Within DFT-PBEsol, trigonal Ag2InGaO4 (P-31m, no. 162) is found to have a V/N of 13 Å³ per atom.
Within DFT-r2SCAN, monoclinic Ti6C5N (C2/m, no. 12) is found to have a V/N of 10 Å³ per atom.
hexagonal WCu3Al2 (P63/mmc, no. 194) was studied in GAM, where its V/N equals 14 Å³ per atom.
In experiments on PtO (P42/mmc), the volume is 12.34 Å³/atom (diffraction). PtO (F-43m) was studied in DFT-PBEsol, where its V/N equals 14 Å³ per atom.
Measurements on MoCl3 (C2/c) at ambient pressure find a volume of 22.32 Å³/atom (diffraction). Within MS-PBEl, cubic MoCl3 (Pm-3m, no. 221) (under 1 GPa) is found to have a V/N of 27 Å³ per atom.
hexagonal Nb5AlC2 (P-6m2, no. 187) was studied in PET-OMat-S (machine-learned potential), where its V/N equals 15 Å³ per atom.
rhombohedral Al4B3As7 (R3m, no. 160) was studied in DFT-PBEsol, where its V/N equals 19 Å³ per atom.
rhombohedral NiB4 (R-3m, no. 166) (-1.6% equibiaxial strain in (0001)) was studied in DFT-PBEsol, where its V/N equals 7 Å³ per atom.
Within vdW-DF, rhombohedral LiScHf2O6 (R3, no. 146) is found to have a V/N of 12 Å³ per atom.
Within DFT-r2SCAN, HfWO4 (P4/nmm) (+1% biaxial strain in the (001) plane) is found to have a V/N of 10 Å³ per atom.
Within DFT-HSE06, Nb2Ru3Sn2 (R3m) is found to have a V/N of 17 Å³ per atom.
Within DFT-r2SCAN, trigonal Cr2Fe (P-3m1, no. 164) is found to have a V/N of 11 Å³ per atom.